First-principles data

tetragonal Cs$_{4}$BaSr$_{3}$Bi$_{4}$ (I$\bar{4}$2m, No. 121), biaxial ε$_{∥}$ = -1.6%, (001) plane by GGA-PBEsol (remark: without LO-TO splitting) -> top zone-centre optical mode 135 cm^-1
monoclinic Ga$_{2}$Al$_{3}$BN$_{2}$As$_{4}$ (Cm, No. 8) by GGA-PBEsol (remark: doubtful: the cell and its end members may not have kept one structure) -> mixing energy relative to GaB$_{2}$NAs$_{2}$ and GaAl$_{2}$NAs$_{2}$ in the P3m1 structure 62.08 meV per atom
tetragonal TiTa$_{2}$Nb$_{5}$ (I4/mmm, No. 139) by PET-OMat-S (machine-learned potential) -> volume 18.1 Å3/atom
cubic Mn$_{2}$CoGa (F$\bar{4}$3m, No. 216) by LDA (remark: doubtful) -> magnetization M 0.51 μB per atom [measured: saturation moment per atom = 0.5125 μB (polycrystal, 5 K, SQUID VSM magnetisation)]
V2CSn MAX phase (P63/mmc) by mBEEF -> formation energy from the elements -0.37 eV/atom
CsRbO (F-43m) by r²SCAN -> hole effective mass (harmonic mean over directions) 2.682 mₑ
trigonal Zn$_{2}$Al$_{2}$Se$_{5}$ (P$\bar{3}$m1, No. 164) by HSE06+D3 -> computed min. direct gap 1.487 eV
monoclinic Cd$_{2}$SnO$_{4}$ (C2/m, No. 12) by LDA -> conduction-band effective mass 0.21 mₑ [measured: Cd2SnO4 (phase not stated): electron mass = 0.36 m_e (film, 7e+20 carriers per cm³, 298 K, degenerate n-type, sputtered, from real permittivity, optical Drude analysis)]
D022 VNi$_{3}$ (I4/mmm, No. 139), +0.8% strain applied along the [001] axis by MEAM (force field) -> min. optical phonon freq. at Γ (imag. as negative) 104.9 cm^-1
L12 Ni$_{3}$Ga by r²SCAN -> computed energy band gap 0.00 eV [measured: band gap = 0 eV (Cu3Au type, a metal, no gap)]
L12 Fe$_{3}$Ga by r2SCAN+SOC -> DOS within ~0.2 eV of E$_{F}$ 0.402 states/eV per atom, highest spin magnetic moment among all atomic sites 2.552 μB, largest magnitude of the atomic orbital moment μ$_{L}$ 0.048 μB [measured: Fe3Ga (Fm-3m): ordered moment = 1.7 μB (for Fe)]
rhombohedral ordered Hf$_{0.75}$Ti$_{0.25}$S$_{2}$ (R$\bar{3}$m, No. 166) by LDA -> G$_{VRH}$ 32.42 GPa, Young's modulus E in the Hill approximation 80.22 GPa, ν$_{H}$ 0.237, longitudinal sound velocity v$_{l}$ (polycrystalline) 4.074 km s⁻¹, transverse acoustic velocity v$_{T}$ in polycrystalline form 2.392 km s⁻¹, Debye temperature from elastic wave velocities 288.4 K
triclinic Cd$_{2}$Mg$_{3}$ZnSe$_{6}$ (P1, No. 1) by MACE-MPA-0 (machine-learned potential) (remark: without LO-TO splitting) -> top zone-centre optical mode 266 cm^-1
cubic ordered In$_{0.125}$Ga$_{0.875}$Sb (F$\bar{4}$3m, No. 216) by r²SCAN -> formation energy from the elements -0.21 eV/atom
rhombohedral Ga$_{2}$S$_{3}$ (R$\bar{3}$, No. 148) by r2SCAN+D3(BJ)-ATM+SOC -> volume 18.5 Å3/atom [measured: Ga2S3 (Cc): volume = 21.34 Å³/atom (294 K, diffraction)]
cubic IrPt (Pm$\bar{3}$m, No. 221) by r²SCAN -> calculated density 21.36 g/cc, average nearest-neighbour interatomic distance 2.694 angstrom, lattice parameter a 3.111 angstrom, average distance from the Pt site to its 8 nearest neighbors 2.694 angstrom